DFT results

Task: estimate the DFT (r2SCAN) result for CuCaAsF in P4/nmm, tetragonal (under uniaxial strain of -0.5% in the [100] direction).
Answer: DOS near EF (about ±0.2 eV) 0.347 states/eV per atom, strain energy 0.038 meV per atom and uniaxial stress σ (positive in tension) -0.419 GPa

Task: estimate the DFT (LDA) result for Sn5Zn3 in Pmmm, orthorhombic.
Answer: formation enthalpy 0.19 eV/atom

Q: What does r2SCAN+D3(BJ) give for As4Te3S3 in Cm?
A: The formation enthalpy is -0.06 eV/atom.

Q: What does DFT (r2SCAN) give for Sn4Ag2Au in C2/m, monoclinic?
A: The shortest Au–X distance (X in the first shell) is 2.800 Å and the longest center-to-vertex distance in the Au coordination polyhedron is 2.995 Å.

Q: What does MACE-MPA-0 (machine-learned potential) give for MoTi2CrN4 in R3m, rhombohedral (remark: without LO-TO splitting)?
A: The highest optical phonon frequency at Γ is 545 cm⁻¹.

Task: estimate the MS0 result for Ni3Cu2Ga in Cmmm (+3% uniaxial strain along [001]).
Answer: computed energy gap 0.00 eV

Task: estimate the r2SCAN+D3(BJ) result for C10H6Tl2F4N4 in C2/m (at 2 GPa).
Answer: longest center-to-vertex distance in the N coordination polyhedron 1.357 Å and volume change -10.17 %

Task: estimate the DFT-PBEsol result for Fe2CuAuO4 in P-6m2, hexagonal (remark: doubtful: it relaxed to a cell whose proportions differ from the given one's by over 8%).
Answer: volume 10.3 Å^3/atom

Task: estimate the DFT (r2SCAN) result for In3NP2 in P3m1, trigonal (remark: doubtful: the result may have an error that comes from the set-up or the analysis).
Answer: d_avg (In site to first-shell neighbours) 2.421 Å

Task: estimate the DFT (LDA) result for InAuCuPd in Pmmm, orthorhombic.
Answer: DOS near EF (about ±0.2 eV) 0.394 states/eV per atom and average band velocity magnitude at EF 7.263 10⁵ m/s

Task: estimate the PET-OMAD-S (machine-learned potential) result for ScPTe in P4/nmm, tetragonal.
Answer: volume 21.5 Å^3/atom

Task: estimate the DFT (LDA) result for Mn3N in P-6m2, hexagonal.
Answer: DOS near EF (about ±0.2 eV) 0.660 states/eV per atom and average band velocity magnitude at EF 3.431 10⁵ m/s

Q: What does vdW-DF2 give for ScY3O6 in R-3, rhombohedral (remark: doubtful)?
A: The directionally averaged hole effective mass (harmonic mean) is 1.585 m₀.

Task: estimate the MN12-SX result for POFCl2 in P2_1/c, monoclinic.
Answer: computed lowest direct band-gap energy E_dir 7.192 eV

Task: estimate the DFT-PBEsol result for TaYZnSrO6 in F-43m, cubic (remark: doubtful: two programs disagree under PBEsol).
Answer: effective mass of electrons 0.73 m₀

Task: estimate the DFT (r2SCAN) result for Ga4InP2As3 in Imm2, orthorhombic.
Answer: volume 22.8 Å^3/atom

Measurements on Mg2GeO4 (Fd-3m) find a volume of 10.01 Å³/atom (diffraction).
Task: estimate the optB88-vdW result for Mg2GeO4 in Fd-3m.
Answer: volume 10.5 Å^3/atom

Q: What does DFT (r2SCAN) give for TiReS4 in P-3m1?
A: The total magnetic moment per atom is 0.00 μB per atom.

Task: estimate the PET-OMat-S (machine-learned potential) result for Ta2Nb2Ir5 in Immm.
Answer: compression modulus 259 GPa

Task: estimate the DFT-PBEsol result for Fe2Mn3Pt in P-3m1 (-1.2% biaxial strain in the (0001) plane).
Answer: total magnetic moment per atom 1.81 μB per atom

Task: estimate the DFT (r2SCAN) result for Ir6Hf3LuY2 in Immm, orthorhombic.
Answer: DOS near EF (about ±0.4 eV) 0.593 states/eV per atom

Q: What does SCAN give for ThSeF2 in Pmmn, orthorhombic (with the lattice vectors of ThSF2)?
A: The directionally averaged hole effective mass (harmonic mean) is 0.516 m₀.

Q: What does GAM give for Bi2CN2O2 in P6_3/mmc, hexagonal?
A: The volume is 16.4 Å^3/atom.

As measured, BeSe (F-43m) has a band gap of 4.2 eV.
Q: What does PBEsol+SOC give for BeSe in P63/mmc?
A: The computed energy gap is 0.41 eV.

Task: estimate the DFT (r2SCAN) result for Ag3BiSe4 in Pc.
Answer: volume 28.1 Å^3/atom

Q: What does PET-OMat-S (machine-learned potential) give for Ni7Li3 in C2/m?
A: The volume is 10.8 Å^3/atom.

Task: estimate the DFT (r2SCAN) result for AlGa3As3Sb in R3m, rhombohedral (remark: doubtful: the gap is so narrow that the bands may be inverted).
Answer: directionally averaged hole effective mass (harmonic mean) 0.124 m₀

In experiments on V2Zn2O7 (C2/m) at ambient pressure, the volume is 12.71 Å³/atom (diffraction).
Task: estimate the DFT (r2SCAN) result for alpha-V2Zn2O7 in C2/c, monoclinic (1.5 GPa).
Answer: volume 12.8 Å^3/atom

Task: estimate the DFT-PBEsol result for Zn2Pt3V in P4/mmm, tetragonal ((001) plane strained biaxially by -0.8%).
Answer: computed energy gap 0.00 eV

Q: What does hybrid DFT (HSE06) give for Ta5Se4 in I4/m, tetragonal?
A: The DOS near EF (about ±0.2 eV) is 0.359 states/eV per atom.

Task: estimate the DFT (r2SCAN) result for Al6Zn6ScY2 in Fmmm, orthorhombic.
Answer: volume 17.8 Å^3/atom

Q: What does DFT (LDA) give for SO2Cl2 in Fdd2, orthorhombic (4 GPa)?
A: The computed lowest direct band-gap energy E_dir is 4.107 eV.